Simulation summary

| Compound | Symmetry | Case | Method | Remark | Result | experimental value |
|---|---|---|---|---|---|---|
| monoclinic Ti3SeS2 | Cm | -1.6% uniaxial strain along [100] | GFN1-xTB (tight binding) | - | calculated band gap Eg 0.00 eV | - |
| tetragonal TaNbC2 | P4/mmm | - | PET-OMAD-S (machine-learned potential) | - | polycrystalline shear modulus in the Voigt-Reuss-Hill approximation 142.4 GPa; VRH Young's modulus 367.1 GPa; stiffness matrix element C11 471.3 GPa; stiffness matrix element C12 264.6 GPa; stiffness matrix element C13 132.9 GPa; stiffness matrix element C33 602.9 GPa | - |
| FeB-type HfSi | Pnma | +1.5% biaxial strain in the (001) plane | PBEsol | - | cell volume per atom 17.1 A^3/atom | unstrained HfSi (Pnma): volume 16.97 Å³/atom (diffraction) |
| cubic HfO2 | Fm-3m | - | PBE | doubtful: it includes the strain energy of another functional's geometry | heat of formation -3.45 eV per atom | HfO2 (phase not stated): formation enthalpy -271 kcal/mol (298 K) |
| monoclinic Sr3NdV4O12 | Cm | - | PBE+U | - | heat of formation -2.99 eV per atom | - |
| monoclinic GeBiSbTe4 | P2 | +2.4% biaxial strain in the (001) plane | HSE06 | - | calculated band gap Eg 0.34 eV | unstrained GeBiSbTe4 (trigonal, R-3m): band gap 0.2 eV |
| galena (PbS) | Fm-3m | started as Pmmn | r2SCAN+rVV10 | - | polycrystalline shear modulus in the Voigt-Reuss-Hill approximation 33.09 GPa; VRH Young's modulus 84.02 GPa; energy difference ΔE vs. the rock salt (B1) structure -0.44 meV atom⁻¹; Poisson's ratio (Voigt–Reuss–Hill average) 0.269; polycrystalline P-wave velocity 3.720 km/s; transverse elastic wave velocity in the polycrystal 2.090 km/s | shear modulus 31.9 GPa (galena, 298 K, Voigt-Reuss-Hill average), Young's modulus 84 GPa (cubic, polycrystal, 293 K), Poisson's ratio 0.27 (polycrystal), longitudinal speed of sound 3.75 km/s (298 K), transverse speed of sound 2.05 km/s (from the shear modulus and density) |
| InBP2 | P-4m2 | - | HSE06 | - | calculated band gap Eg 0.88 eV | - |
| monoclinic Ga4Se3Te3 | C2/m | - | r2SCAN+rVV10 | - | calculated band gap Eg 0.00 eV | - |
| tetragonal Be12Zr | I4/mmm | - | PBE | - | heat of formation -0.16 eV per atom | - |
| monoclinic Cd5Hg5S2Se8 | Cm | - | PBE | - | calculated density 6.351 g/cm³; mean nearest-neighbour (NN) spacing 2.660 Å; cell parameter a 35.78 Å; unit cell dimension b 4.379 Å; c-axis length 7.565 Å; conventional unit-cell parameter β 94.14 ° | - |
| hexagonal close-packed Tl | - | - | PBEsol | - | DOS within ~0.2 eV of EF 0.462 states/eV per atom; mean carrier speed at the Fermi energy 10.53 10⁵ m/s | - |